Computed values

- gamma′-tetranickel nitride: PBEsol (remark: without LO-TO splitting) top zone-centre optical mode 556 cm-1
- KRb₂TeH in P4/mmm, +3% [100] uniaxial strain: r2SCAN+D3(BJ)-ATM (remark: without LO-TO splitting) top zone-centre optical mode 733 cm-1
- YSc₂N₃ in Immm: PET-OMAD-S (machine-learned potential) (remark: without LO-TO splitting) top zone-centre optical mode 552 cm-1
- NbTaSc₂Ge₂ in P-4m2: PBEsol (remark: without LO-TO splitting) top zone-centre optical mode 252 cm-1
- wurtzite cadmium(II) sulfide, -1% [0001] uniaxial strain: PBEsol (remark: without LO-TO splitting) top zone-centre optical mode 297 cm-1; vs experiment: CdS (F-43m): highest zone-centre phonon = 246 cm⁻¹ (film, 4.1 nm, 100 K, in situ resonant Raman)
- Cu₂CdBaP₂ in P-3m1, lattice fixed to that of BaMgCu₂P₂: PBEsol (remark: without LO-TO splitting) top zone-centre optical mode 272 cm-1
- CuMg₃Ca₂ in R-3m: PBEsol (remark: without LO-TO splitting) top zone-centre optical mode 308 cm-1
- Na3HF2 in P-3m1: PET-MAD-S 1.6 (machine-learned potential) (remark: without LO-TO splitting) top zone-centre optical mode 869 cm-1
- AlIn₂P₂As in Cm: PET-OMat-S (machine-learned potential) (remark: without LO-TO splitting) top zone-centre optical mode 404 cm-1
- Ni₅CoPtRu in P4/mmm: PBEsol (remark: without LO-TO splitting) top zone-centre optical mode 270 cm-1
- Ag₂CaBaAs₂ in P-3m1, -2% (11-20) biaxial strain: PBEsol (remark: without LO-TO splitting) top zone-centre optical mode 207 cm-1
- NiRh₂W in I4/mmm: HSE06 (remark: without LO-TO splitting) top zone-centre optical mode 242 cm-1
- NbTaHfC₃ in Imm2, [100] axis strained by -1.5%, remaining dimensions unchanged: r²SCAN (remark: without LO-TO splitting) top zone-centre optical mode 664 cm-1
- CsInRuH6 in P312: r²SCAN (remark: without LO-TO splitting) top zone-centre optical mode 1939 cm-1
- 1T-vanadium(IV) sulfide in P-3m1, under +3.38% shear between [11-20] and [0001]: LDA (remark: without LO-TO splitting) top zone-centre optical mode 458 cm-1; vs experiment: unstrained VS2 (P-3m1): highest zone-centre phonon = 390 cm⁻¹ (powder, 5 K, far-infrared absorption in a CsI pellet)
- TiNi2P2 in I4/mmm: PET-OMat-S (machine-learned potential) (remark: without LO-TO splitting) top zone-centre optical mode 521 cm-1
- Zn₂Be₂TeSe₃ in Pm, -2% (100) biaxial strain: r²SCAN (remark: without LO-TO splitting) top zone-centre optical mode 515 cm-1
- Mg₄Co₂Fe in I4/mmm: PBEsol (remark: without LO-TO splitting) top zone-centre optical mode 352 cm-1
- Ti₃TaC₄ in Cmmm: GFN1-xTB (tight binding) (remark: without LO-TO splitting) top zone-centre optical mode 709 cm-1
- Ga₂CuAsS₂ in I-4m2, -1% [100] uniaxial strain: PBEsol (remark: without LO-TO splitting) top zone-centre optical mode 347 cm-1
- RuFrF₆ in R-3: r²SCAN (remark: without LO-TO splitting) top zone-centre optical mode 647 cm-1
- GeSi₃C₃Sn in Pmm2: rVV10 (remark: without LO-TO splitting) top zone-centre optical mode 812 cm-1
- Hg4STe3 in Pmm2: r²SCAN (remark: without LO-TO splitting) top zone-centre optical mode 225 cm-1
- ZnFeLa₂O₆ in R-3, under 20 GPa: r²SCAN (remark: doubtful; without LO-TO splitting) top zone-centre optical mode 754 cm-1
- Zr₅Sc in P-62m: HSE06 (remark: without LO-TO splitting) top zone-centre optical mode 225 cm-1
- Zr₂O in P-3m1: r²SCAN (remark: without LO-TO splitting) top zone-centre optical mode 406 cm-1
- MgCd₃SeTe₃ in R3m: PET-OMAD-S (machine-learned potential) (remark: without LO-TO splitting) top zone-centre optical mode 289 cm-1
- ScOF (scandium oxide fluoride) in F-43m: B1WC (remark: without LO-TO splitting) top zone-centre optical mode 484 cm-1
- Zn₂MgSeTe₂ in P3m1: PBEsol (remark: without LO-TO splitting) top zone-centre optical mode 310 cm-1
- AuCuBa₂ in P6₃/mmc: CHGNet 0.3.0 (machine-learned potential) (remark: without LO-TO splitting) top zone-centre optical mode 112 cm-1
- PtTa2S4Se2 in C2/m: rVV10 (remark: without LO-TO splitting) top zone-centre optical mode 353 cm-1
- Zn3S2Se in Pmn21: r²SCAN (remark: without LO-TO splitting) top zone-centre optical mode 335 cm-1